Calculated properties

## Ti4C2SbTe in No. 187, constrained to the Hf4C2SbTe lattice
DFT-PBEsol results
remark: doubtful: the average over energy may be far from the value at the Fermi level itself, and can even change the other way
density of states within about 0.2 eV of the Fermi energy: 0.599 states/eV per atom

## TiSnPtSe6 in P3m1, +1.2% biaxial strain in the (0001) plane
r²SCAN+D3(BJ) results
density of states within about 0.2 eV of the Fermi energy: 0.166 states/eV per atom
strain-induced change in total energy: 3.108 meV atom⁻¹
average in-plane normal stress (+ tensile, − compressive): 1.737 GPa

## NiSi2 in Fm-3m
DFT-PBEsol results
density of states within about 0.2 eV of the Fermi energy: 0.298 states/eV per atom
Fermi velocity averaged over the Fermi surface: 6.564 10⁵ m/s
orientationally averaged unscreened plasma frequency: 5.555 eV
direction-averaged ρλ: 12.79 10⁻¹⁶ Ω m²
measured: plasma energy = 4.6 eV

## Cu2AlSi2 in No. 164
hybrid DFT (HSE06) results
density of states within about 0.2 eV of the Fermi energy: 0.305 states/eV per atom

## Mg2CuAu4 in I4/mmm
hybrid DFT (HSE06) results
remark: doubtful
density of states within about 0.2 eV of the Fermi energy: 0.303 states/eV per atom

## Sc2TiO in No. 194, constrained to the Sc2ZrO lattice
DFT (r2SCAN) results
density of states within about 0.2 eV of the Fermi energy: 0.927 states/eV per atom

## LiNiAl2 in No. 225
DFT (LDA) results
density of states within about 0.2 eV of the Fermi energy: 0.244 states/eV per atom
Fermi velocity averaged over the Fermi surface: 9.397 10⁵ m/s

## LuZrPd2Sb2 in No. 164
PBEsol+SOC results
density of states within about 0.2 eV of the Fermi energy: 0.555 states/eV per atom

## LaTaAs in No. 129, constrained to the LaZrAs lattice
optB88-vdW results
density of states within about 0.2 eV of the Fermi energy: 1.004 states/eV per atom

## Sc2AsSe in No. 194, constrained to the Sc2AsTe lattice
DFT (LDA) results
density of states within about 0.2 eV of the Fermi energy: 0.580 states/eV per atom

## ZrIrIn5 in P4/mmm
hybrid DFT (HSE06) results
density of states within about 0.2 eV of the Fermi energy: 0.353 states/eV per atom

## TlNiF6 in R-3
r²SCAN+rVV10 results
density of states within about 0.2 eV of the Fermi energy: 0.395 states/eV per atom
spin polarisation near the Fermi level: 100 %
maximum atom-resolved spin moment: 0.939 μB